Calculated properties

Task: estimate the r2SCAN meta-GGA result for PdGe$_2$ [Pnnm].
Answer: D$_{calc}$ 7.923 g cm⁻³, average nearest-neighbor distance ⟨d$_{NN}$⟩ 2.520 Å, a-axis lattice constant 5.923 Å, b 6.148 Å, length of lattice vector c 2.897 Å and ⟨d⟩ from the Pd site to its 6 NNs 2.541 Å

Q: What does r2SCAN meta-GGA give for Cu3Pd [R-3m]?
A: The D$_{calc}$ is 9.820 g cm⁻³, the average nearest-neighbor distance ⟨d$_{NN}$⟩ is 2.521 Å, the a-axis lattice constant is 8.208 Å, the length of lattice vector c is 2.583 Å and the ⟨d⟩ from the Pd site to its 8 NNs is 2.536 Å.

Q: What does r2SCAN meta-GGA give for CaLaCu [Cmcm]?
A: The D$_{calc}$ is 4.333 g cm⁻³, the average nearest-neighbor distance ⟨d$_{NN}$⟩ is 3.023 Å, the a-axis lattice constant is 3.900 Å, the b is 21.39 Å, the length of lattice vector c is 4.457 Å and the ⟨d⟩ from the Cu site to its 9 NNs is 3.007 Å.

Task: estimate the HSE06 hybrid DFT result for trilithium niobate [C2/m].
Answer: D$_{calc}$ 3.971 g cm⁻³, average nearest-neighbor distance ⟨d$_{NN}$⟩ 1.975 Å, a-axis lattice constant 9.853 Å, b 3.042 Å, length of lattice vector c 5.090 Å and conventional unit-cell parameter β 103.1 deg

Task: estimate the r2SCAN meta-GGA result for BaInN [P4/nmm].
Answer: D$_{calc}$ 6.147 g cm⁻³, average nearest-neighbor distance ⟨d$_{NN}$⟩ 2.306 Å, a-axis lattice constant 4.103 Å, length of lattice vector c 8.540 Å and ⟨d⟩ from the Ba site to its 5 NNs 2.883 Å

Task: estimate the DFT (PBEsol) result for Sc$_2$FeRu [P4/mmm].
Answer: D$_{calc}$ 6.623 g cm⁻³, average nearest-neighbor distance ⟨d$_{NN}$⟩ 2.719 Å, average distance d$_{avg}$ from Fe to the 8 nearest atoms 2.719 Å and average distance d$_{avg}$ from Ru to the 8 nearest atoms 2.719 Å

Task: estimate the r2SCAN meta-GGA result for Tl$_2$AsBi [I$\bar{4}$2d].
Answer: D$_{calc}$ 8.073 g cm⁻³, average nearest-neighbor distance ⟨d$_{NN}$⟩ 2.795 Å, a-axis lattice constant 6.606 Å, length of lattice vector c 13.06 Å and ⟨d⟩ from the Tl site to its 4 NNs 2.854 Å

Task: estimate the r2SCAN meta-GGA result for infinite-layer SrCuO2 [P4/mmm].
Answer: D$_{calc}$ 5.782 g cm⁻³, average nearest-neighbor distance ⟨d$_{NN}$⟩ 2.116 Å, a-axis lattice constant 3.907 Å, length of lattice vector c 3.447 Å and ⟨d⟩ from the Cu site to its 4 NNs 1.953 Å
In the lab, SrCuO2 (P4/mmm) shows a = 3.926, c = 3.432 Å (powder). In the lab, SrCuO2 (Cmcm) shows a density of 5.32 g/cm³ (single crystal, X-ray density).

Q: What does r2SCAN meta-GGA give for Hf6Al3CN2 [C2/m]?
A: The D$_{calc}$ is 10.36 g cm⁻³, the average nearest-neighbor distance ⟨d$_{NN}$⟩ is 2.424 Å, the a-axis lattice constant is 5.546 Å, the b is 9.606 Å, the length of lattice vector c is 7.408 Å and the conventional unit-cell parameter β is 104.4 deg.

Q: What does HSE06 hybrid DFT give for Cs$_2$ZnPbCl$_6$ [Fm$\bar{3}$m]?
A: The D$_{calc}$ is 4.083 g cm⁻³, the average nearest-neighbor distance ⟨d$_{NN}$⟩ is 2.784 Å, the a-axis lattice constant is 10.69 Å and the ⟨d⟩ from the Zn site to its 6 NNs is 2.487 Å.

Task: estimate the r2SCAN meta-GGA result for Mo$_6$RuAl [Pm$\bar{3}$].
Answer: D$_{calc}$ 9.598 g cm⁻³, average nearest-neighbor distance ⟨d$_{NN}$⟩ 2.540 Å, a-axis lattice constant 4.956 Å and ⟨d⟩ from the Ru site to its 12 NNs 2.774 Å

Task: estimate the r2SCAN meta-GGA result for L12 TiAl3 [Pm-3m] (+1% biaxial strain in the (001) plane).
Answer: D$_{calc}$ 3.409 g cm⁻³, average nearest-neighbor distance ⟨d$_{NN}$⟩ 2.803 Å, minimum first-shell distance around Al 2.803 Å, maximum distance from Al to its first-shell neighbors 2.825 Å and strain perpendicular to the (001) plane -0.614 %
In experiments on unstrained TiAl3 (I4/mmm), the density is 3.4 g/cm³.

Q: What does r2SCAN meta-GGA give for SrMgTl$_2$ [Fm$\bar{3}$m]?
A: The D$_{calc}$ is 7.637 g cm⁻³, the average nearest-neighbor distance ⟨d$_{NN}$⟩ is 3.325 Å, the a-axis lattice constant is 7.679 Å and the ⟨d⟩ from the Tl site to its 8 NNs is 3.325 Å.

Q: What does HSE06 hybrid DFT give for InAl$_4$BiSb$_4$ [Cm]?
A: The D$_{calc}$ is 4.936 g cm⁻³, the average nearest-neighbor distance ⟨d$_{NN}$⟩ is 2.691 Å, the a-axis lattice constant is 14.72 Å, the b is 4.437 Å, the length of lattice vector c is 10.87 Å and the conventional unit-cell parameter β is 119.4 deg.

Task: estimate the HSE06 hybrid DFT result for BaZnH$_2$O$_2$At$_2$ [Cm].
Answer: D$_{calc}$ 5.586 g cm⁻³, average nearest-neighbor distance ⟨d$_{NN}$⟩ 1.755 Å, a-axis lattice constant 13.34 Å, b 4.482 Å, length of lattice vector c 6.955 Å and conventional unit-cell parameter β 110.1 deg

Q: What does r2SCAN meta-GGA give for Mo3Al5 [Fmm2]?
A: The D$_{calc}$ is 5.720 g cm⁻³, the average nearest-neighbor distance ⟨d$_{NN}$⟩ is 2.695 Å, the a-axis lattice constant is 6.531 Å, the b is 6.532 Å, the length of lattice vector c is 11.51 Å and the ⟨d⟩ from the Mo site to its 12 NNs is 2.826 Å.

Task: estimate the r2SCAN meta-GGA result for HfPtNi$_2$ [P4/mmm].
Answer: D$_{calc}$ 14.73 g cm⁻³, average nearest-neighbor distance ⟨d$_{NN}$⟩ 2.684 Å, a-axis lattice constant 3.843 Å, length of lattice vector c 3.749 Å and ⟨d⟩ from the Ni site to its 12 NNs 2.695 Å

Task: estimate the r2SCAN meta-GGA result for HfZrZn [P6$_3$/mmc].
Answer: D$_{calc}$ 9.472 g cm⁻³, average nearest-neighbor distance ⟨d$_{NN}$⟩ 2.829 Å, a-axis lattice constant 4.794 Å, length of lattice vector c 5.902 Å and ⟨d⟩ from the Zn site to its 11 NNs 3.002 Å

Q: What does r2SCAN meta-GGA give for Ba$_2$Sr$_2$Zn [P4/mmm]?
A: The D$_{calc}$ is 3.192 g cm⁻³, the average nearest-neighbor distance ⟨d$_{NN}$⟩ is 3.488 Å, the a-axis lattice constant is 6.436 Å, the length of lattice vector c is 6.471 Å and the ⟨d⟩ from the Zn site to its 6 NNs is 3.224 Å.

Task: estimate the r2SCAN meta-GGA result for LaYRu2Co2B4 [C222].
Answer: D$_{calc}$ 7.053 g cm⁻³, average nearest-neighbor distance ⟨d$_{NN}$⟩ 2.255 Å, a-axis lattice constant 5.331 Å, b 9.784 Å, length of lattice vector c 5.335 Å and average distance d$_{avg}$ from La to the 18 nearest atoms 3.126 Å

Q: What does r2SCAN meta-GGA give for CoPtSi$_4$ [P4/mmm]?
A: The D$_{calc}$ is 7.196 g cm⁻³, the average nearest-neighbor distance ⟨d$_{NN}$⟩ is 2.343 Å, the average distance d$_{avg}$ from Co to the 8 nearest atoms is 2.315 Å and the average distance d$_{avg}$ from Pt to the 8 nearest atoms is 2.485 Å.

Task: estimate the r2SCAN meta-GGA result for TaFeAuAl [F-43m] (remark: not the ground state).
Answer: D$_{calc}$ 12.36 g cm⁻³, average nearest-neighbor distance ⟨d$_{NN}$⟩ 2.719 Å, a-axis lattice constant 6.279 Å and ⟨d⟩ from the Au site to its 8 NNs 2.719 Å

Task: estimate the r2SCAN meta-GGA result for ordered HgS$_{0.25}$Te$_{0.75}$ [Cm].
Answer: D$_{calc}$ 7.668 g cm⁻³, b 4.542 Å, length of lattice vector c 7.838 Å, conventional unit-cell parameter β 100.4 deg and ⟨d⟩ from the Hg site to its 4 NNs 2.782 Å

Q: What does r2SCAN meta-GGA give for TiAg$_2$In [P4mm]?
A: The D$_{calc}$ is 8.633 g cm⁻³, the average nearest-neighbor distance ⟨d$_{NN}$⟩ is 2.896 Å, the a-axis lattice constant is 3.010 Å, the length of lattice vector c is 8.036 Å and the ⟨d⟩ from the Ti site to its 12 NNs is 2.941 Å.

Q: What does r2SCAN meta-GGA give for YLuZnIn [I4/mmm]?
A: The D$_{calc}$ is 7.826 g cm⁻³, the average nearest-neighbor distance ⟨d$_{NN}$⟩ is 3.079 Å, the a-axis lattice constant is 5.080 Å, the length of lattice vector c is 14.60 Å, the average distance d$_{avg}$ from Y to the 14 nearest atoms is 3.343 Å and the average distance d$_{avg}$ from Lu to the 14 nearest atoms is 3.330 Å.

Q: What does DFT (PBEsol) give for Zr$_2$AuAg [P4/mmm]?
A: The D$_{calc}$ is 10.64 g cm⁻³, the average nearest-neighbor distance ⟨d$_{NN}$⟩ is 2.964 Å, the a-axis lattice constant is 3.042 Å, the length of lattice vector c is 8.223 Å and the ⟨d⟩ from the Ag site to its 12 NNs is 3.013 Å.

Q: What does r2SCAN meta-GGA give for LaTeF [R-3m]?
A: The D$_{calc}$ is 5.501 g cm⁻³, the average nearest-neighbor distance ⟨d$_{NN}$⟩ is 2.859 Å, the a-axis lattice constant is 4.392 Å, the length of lattice vector c is 30.95 Å and the ⟨d⟩ from the Te site to its 4 NNs is 3.195 Å.

Task: estimate the r2SCAN meta-GGA result for Y4AgAl3 [Pmmm].
Answer: D$_{calc}$ 4.774 g cm⁻³, average nearest-neighbor distance ⟨d$_{NN}$⟩ 3.130 Å, a-axis lattice constant 3.612 Å, b 5.118 Å, length of lattice vector c 10.25 Å and ⟨d⟩ from the Y site to its 8 NNs 3.133 Å

Q: What does r2SCAN meta-GGA give for Rb2FeIr3As4 [C222]?
A: The D$_{calc}$ is 8.197 g cm⁻³, the average nearest-neighbor distance ⟨d$_{NN}$⟩ is 2.596 Å, the a-axis lattice constant is 5.644 Å, the b is 14.03 Å, the length of lattice vector c is 5.644 Å and the average distance d$_{avg}$ from Ir to the 4 nearest atoms is 2.429 Å.

Task: estimate the r2SCAN meta-GGA result for TaTiCN [R3m].
Answer: D$_{calc}$ 10.17 g cm⁻³, average nearest-neighbor distance ⟨d$_{NN}$⟩ 2.161 Å, a-axis lattice constant 3.081 Å, length of lattice vector c 15.18 Å and ⟨d⟩ from the Ta site to its 6 NNs 2.194 Å

Task: estimate the r2SCAN meta-GGA result for TaSi2 [Cmcm].
Answer: D$_{calc}$ 8.801 g cm⁻³, average nearest-neighbor distance ⟨d$_{NN}$⟩ 2.514 Å, a-axis lattice constant 3.535 Å, b 14.22 Å, length of lattice vector c 3.560 Å and ⟨d⟩ from the Ta site to its 10 NNs 2.706 Å
As measured, TaSi2 (P6222) has a density of 9.1 g/cm³ (ceramic, 298 K).

Task: estimate the r2SCAN meta-GGA result for Sr$_3$In$_4$ [Immm].
Answer: D$_{calc}$ 5.105 g cm⁻³, average nearest-neighbor distance ⟨d$_{NN}$⟩ 3.163 Å, a-axis lattice constant 4.417 Å, b 4.924 Å, length of lattice vector c 21.60 Å and average distance from the In site to its first coordination shell 2.937 Å